compound, symmetry, functional, volume [Å³ per atom], observed
tetragonal hafnium oxide (HfO2), P4_2/nmc, r2SCAN, 11.1, HfO2 (P21/c): volume = 11.53 Å³/atom (diffraction)